When GaTe0.5Se0.5 (alloy, monoclinic, C2/m) is measured, the band gap is 1.8 eV (nanostructure, photoluminescence). With HSE06@PBE, we obtain for an isolated sheet of Ga2TeSe (space group P63mc) (3 layers) a computed band gap of 1.28 eV. Experiment gives unstrained HfB2 (ZrB2 type, hexagonal, P6/mmm) a = 3.141, c = 3.47 Å (X-ray diffraction). With GGA-PBEsol, we obtain for hexagonal hafnium diboride (under +1.6% of biaxial strain in the (0001) plane) a lattice constant a of 3.176 Å and a lattice constant c of 3.422 Å. Calculations on the point defect Al_Ge in cadmium germanium phosphide (space group R3m) (1 in 7) with DFT-LDA yield a density of states within about 0.4 eV of the Fermi level of 0.247 states/eV per atom. With r2SCAN meta-GGA, we obtain for the (010) surface of Co4SiGe3 (space group Cm) (7.3 Å film) a density of states within about 0.2 eV of the Fermi level of 0.739 states/eV per atom. Calculations on Cl substituting for Br in Cs2SnBr2I4 (space group I4/mmm) (1 in 8) with PET-OMat-S (machine-learned potential) yield a substitution energy of -0.42 eV. With rev-vdW-DF2, we obtain for the (101) surface of Pt2Si (space group I4/mmm) (13.1 Å film) a density of states within about 0.2 eV of the Fermi level of 0.285 states/eV per atom. With r2SCAN meta-GGA, we obtain for PbSiC2 (space group P3m1) a shear modulus (Hill average) of 101.1 GPa, a Young's modulus (Hill average) of 246.8 GPa, an elastic constant C11 of 292.8 GPa, an elastic constant C12 of 79.60 GPa, an elastic constant C13 of 51.29 GPa and an elastic constant C33 of 379.3 GPa. Calculations on the (11-20) surface of NbTiZrN3 (space group P3m1) (6.2 Å film) with MACE-MPA-0 (machine-learned potential) yield a surface energy of 2.11 J/m². With GGA-PBEsol, we obtain for a sheet of BN (under +1.6% of biaxial strain in its plane) an ionization potential of 5.95 eV. Calculations on the point defect O_H in LaH2F (space group P6/mmm) (12.5% O) with PBE+D3 yield a computed widest gap near the Fermi level of 2.365 eV and a computed gap between filled and empty levels of 0.000 eV. Calculations on the (11-20) surface of TiSiC2 (space group P3m1) (6.5 Å film) with r2SCAN meta-GGA (remark: doubtful: it includes the strain energy of another functional's geometry) yield a surface energy of 2.06 J/m². Calculations on GaAlBiScO6 (space group R3) with MACE-MPA-0 (machine-learned potential) yield a bulk modulus of 140 GPa. Calculations on an isolated sheet of SnTaS4 (space group P2/m) (1 layer) with GGA-PBEsol yield a density of states within about 0.2 eV of the Fermi level of 0.414 states/eV per atom. With GGA-PBEsol, we obtain for the (10-10) surface of gold monosulfide (space group P63mc) (6.6 Å film) a computed band gap of 0.00 eV. Calculations on AuAg (space group P4/mmm) with PET-OMAD-S (machine-learned potential) yield a volume of 16.8 Å³ per atom. With PBEsol0, we obtain for tin carbide (space group I-4m2) (under -1.5% of biaxial strain in the (001) plane) a computed widest gap near the Fermi level of 2.349 eV and a computed gap between filled and empty levels of 2.349 eV. Experiment gives Pt (Fm-3m) a volume of 15.08 Å³/atom (diffraction). Calculations on hcp platinum (space group P63/mmc) with GGA-PBE yield a volume of 15.7 Å³ per atom. Calculations on the neutral point defect V_Hg in HgCeO3 (space group R32) (30-atom cell, from the pure elements) with DFT-LDA yield a defect formation energy of 3.12 eV. With SCAN, we obtain for the (001) surface of Cd2P3I (space group C2/c) (3.7 Å film) an electron affinity of 3.47 eV. Calculations on an isolated sheet of Pb3I5Cl with MACE-MPA-0 (machine-learned potential) (remark: doubtful: the cell and its end members may not have kept one structure) yield an energy of mixing from PbI2 and PbCl2 as such sheets of 0.344 meV/atom. With GGA-PBE, we obtain for the point defect Bi_V in VTi2CN2 (space group P-3m1) (1 in 4) (remark: doubtful) a change in volume per atom of 8.024 %. Calculations on the (010) surface of AlGa2PAs2 (space group Imm2) (17.8 Å film) with GGA-PBEsol yield a surface energy of 0.68 J/m². With GGA-PBE, we obtain for the (010) surface of TaAlN2O (space group Cc) (6.1 Å film) an electron affinity of 3.72 eV. With GGA-PBEsol, we obtain for Cr4CdMgSe8 (space group F-43m) a density of 5.374 g/cm³, a mean distance to the nearest neighbour of 2.524 Å, a lattice constant a of 10.65 Å, a mean distance from Cd to its 4 nearest neighbours of 2.592 Å and a mean distance from Mg to its 4 nearest neighbours of 2.554 Å.